DFT (PBE) gives the sodium thallium zinc fluoride NaTlZn2F6 (space group Pmm2) (under 7.5 GPa pressure) (remark: doubtful) a hole mass (harmonic mean over directions) of 1.454 m_e.

PET-OMat-S (machine-learned potential) gives AlGa2BN4 (space group R3m) a bulk modulus of 201 GPa.

PBE+D3(BJ) predicts that the indium antimonide InSb (space group P4/nmm) (remark: doubtful) has a density of states within about 0.2 eV of the Fermi level of 0.325 states/eV per atom, a mean Fermi velocity of 6.335 10⁵ m/s, a Drude plasma energy (along c) of 3.211 eV, a resistivity times mean free path, ρλ (mean over directions) of 25.19 10⁻¹⁶ Ω m² and a resistivity times mean free path, ρλ (along c) of 31.57 10⁻¹⁶ Ω m².

When BaO (Fm-3m) is measured, the shear modulus is 35.55 GPa (rock salt, single crystal, 298 K, Hill average from single-crystal constants, ultrasonic pulse), the C11 is 121 GPa (rocksalt), the C12 is 50 GPa, the C44 is 34.4 GPa (rocksalt) and the Poisson's ratio is 0.297 (isotropic average of measured elastic constants). rigid-ion Morse (force field) predicts that rock-salt BaO (space group Fm-3m) has a shear modulus (Hill average) of 29.22 GPa, a Young's modulus (Hill average) of 74.94 GPa, an elastic constant C11 of 137.9 GPa, an elastic constant C12 of 17.12 GPa, an elastic constant C44 of 17.12 GPa and a Poisson's ratio (Hill average) of 0.282.

PET-OMat-S (machine-learned potential) gives GeSc2Te4 (space group Cccm) an energy of formation of -0.81 eV per atom.

PET-OMAD-S (machine-learned potential) gives the indium gallium nitride InGaN2 (space group P-6m2) a volume of 13.1 Å³ per atom.

LAK gives intermetallic LiAg5Sn2 (space group Pm) (remark: doubtful: it includes the strain energy of another functional's geometry) an energy of formation of 0.08 eV per atom.

DFT (r2SCAN) predicts that WMo3Te8 (space group Imm2) has a calculated band gap of 0.91 eV.

SCAN gives rock-salt YS a density of states within about 0.2 eV of the Fermi level of 0.444 states/eV per atom and a mean Fermi velocity of 8.941 10⁵ m/s.

PBE+U gives CdVBiO6 (space group P-1) a mean electron mass of 0.89 electron masses.

r2SCANh gives Pb2ZrTiO6 (space group P4mm) (P4mm order with 67% unlike pairs) (remark: doubtful: it includes the strain energy of another functional's geometry) an energy relative to the I4mm order of -13.44 meV/atom.

r2SCAN+SOC predicts that intermetallic Ag11CuSn4 (space group Fmm2) ((010)-plane biaxial strain: +3%) has a calculated band gap of 0.00 eV.

DFT (r2SCAN) gives the strontium silver arsenide SrAg2As2 (space group I4/mmm) (keeping the SrNi2As2 lattice) a density of states within about 0.2 eV of the Fermi level of 0.335 states/eV per atom.

DFT (PBE) predicts that VHf2CN2 (space group P3m1) has a density of 11.29 g/cm³, a mean distance to the nearest neighbour of 2.181 Å, a lattice constant a of 3.174 Å, a lattice constant c of 7.552 Å and a mean distance from the Hf site to its 6 nearest neighbours of 2.249 Å.

DFT (PBE) gives Sc4CN3 (space group Pm-3m) a density of states within about 0.2 eV of the Fermi level of 0.236 states/eV per atom.

DFT (LDA) gives MoWS2Te2 (space group P-6m2) (+1% [0001] uniaxial strain) a volume of 20.2 Å³ per atom.